Computed values

Compound	Space group	System	observed	Functional	Result
4H-S2Sn	-	1.5 GPa	S2Sn (P-3m1): electron mobility 46 cm²/(V s) (single crystal, 298 K, n-type, vapor transport, annealed 500 C in <1 atm sulfur); S2Sn (P-3m1) at ambient pressure: electron mobility 50 cm²/(V s) (single crystal), electron mobility 51.5 cm²/(V s) (295 K, Hall mobility, highest value in a review's table)	PBEsol on HSE06 bands+SOC	electron mobility (directional average, 300 K) 119.9 cm² V⁻¹ s⁻¹; μe in the basal plane at room temperature 122.4 cm² V⁻¹ s⁻¹; μe along c at room temperature 114.9 cm² V⁻¹ s⁻¹; μh (300 K, directional average) 13.18 cm² V⁻¹ s⁻¹; μh in the basal plane at room temperature 3.396 cm² V⁻¹ s⁻¹; μh along c at room temperature 32.73 cm² V⁻¹ s⁻¹
BaAg2S2	P-3m1	-	volume 23.97 Å³/atom (diffraction)	HSE06 hybrid DFT	atomic volume 24.2 A^3/atom
Al2Ga3InP6	Pmm2	-	-	DFT (PBEsol)	polycrystalline longitudinal sound velocity 6.223 km/s; polycrystalline transverse sound velocity 3.532 km/s; Debye temperature ΘD from the average sound velocity 423.5 K
RbSbTe2	R-3m	-	-	r2SCANh	computed Eg^dir 1.779 eV